DFT results

* NiAl2 [P-3m1], +1% biaxial strain in the (0001) plane: SevenNet-0 (machine-learned potential) volume 13.9 Å³/atom
* hafnium titanium molybdenum silicide HfTi₂MoSi₄ [#25]: LAK density of states within about 0.2 eV of the Fermi level 0.472 states/eV per atom
* platinum cobalt silicide PtCoSi₂ [#31]: MACE-MPA-0 (machine-learned potential) lowest optical phonon at the zone centre (negative if imaginary) 71.03 cm⁻¹
* AgCd [Pm-3m]: SCAN elastic constant C44 55.88 GPa
* ZnGeAs₂ [#115]: PBE+rVV10L volume 23.2 Å³/atom; vs expt.: ZnGeAs2 (I-42d): volume 22.40 Å³/atom (diffraction)
* Ru3Si [Fm-3m]: RPBE+SOC net moment 0.43 μB/atom
* CrAsS4, sheet, +2.25% biaxial strain in its plane: HSEsol (remark: not the ground state) ionization energy 6.95 eV
* cobalt mercury carbide Co₃HgC [#221]: DFT-PBE lowest optical phonon at the zone centre (negative if imaginary) 120.7 cm⁻¹
* GeSi9 [R3m], +3% biaxial strain in the (0001) plane: DFT (LDA) strain normal to the (0001) plane -1.236 %
* Ta2Br [C2/m]: DFT-PBEsol bulk modulus 123 GPa
* intermetallic NaSn₃ [#221]: DFT-PBE density of states within about 0.2 eV of the Fermi level 0.431 states/eV per atom
* Hf2TaTiN4 [Cmmm]: PET-OMat-S (machine-learned potential) energy of formation -1.58 eV/atom
* Fe3CoNi8 [Pmmm], -3.6% biaxial strain in the (001) plane, other dimensions held: DFT-PBEsol net moment 1.23 μB/atom
* titanium tin sulfide TiSnS₄ [#82], +3% [001] uniaxial strain, lateral dimensions fixed: GW (G₀W₀@PBE) theoretical smallest direct gap 2.346 eV
* Pb2Ge2SeTe3 [Pmmm]: DFT-PBE volume 30.5 Å³/atom
* intermetallic AgCuIn₄ [#97]: vdW-DF-C09 elastic constant C33 122.3 GPa, elastic constant C44 18.49 GPa, Poisson's ratio (Hill average) 0.338, longitudinal speed of sound in a polycrystal 3.506 km/s, transverse speed of sound in a polycrystal 1.735 km/s, elastic Debye temperature 210.8 K